SrHfCoAs2 (I-4m2, tetragonal)
functional: GGA-PBEsol
remark: without LO-TO splitting
highest optical phonon frequency at Γ: 246 1/cm

magnesium carbodiimide (MgCN2) (P63/mmc, hexagonal)
functional: GGA-PBEsol
remark: without LO-TO splitting
highest optical phonon frequency at Γ: 2279 1/cm

Zr3Ti3Al2Si (P-62m)
functional: GGA-PBEsol
remark: without LO-TO splitting
highest optical phonon frequency at Γ: 390 1/cm

In2Ga3As5 (I-4m2, tetragonal), in the In2Ga3Sb5 lattice
functional: GGA-PBEsol
remark: without LO-TO splitting
highest optical phonon frequency at Γ: 200 1/cm
measured: unstrained In0.4Ga0.6As (alloy, F-43m): highest zone-centre phonon 260 cm⁻¹ (far-infrared reflectivity)

Zr4GeC2S (P-6m2, hexagonal)
functional: GGA-PBEsol
remark: without LO-TO splitting
highest optical phonon frequency at Γ: 576 1/cm

Rh2Al2Sn (P-3m1), on the lattice of Rh2In2Sn
functional: r2SCAN meta-GGA
remark: without LO-TO splitting
highest optical phonon frequency at Γ: 232 1/cm

CdSnSe2 (P4/mmm), on the lattice of CdPbSe2
functional: rVV10
remark: without LO-TO splitting
highest optical phonon frequency at Γ: 103 1/cm

Sc2Co3Pt (R-3m, rhombohedral)
functional: HSE06 hybrid DFT
remark: without LO-TO splitting
highest optical phonon frequency at Γ: 334 1/cm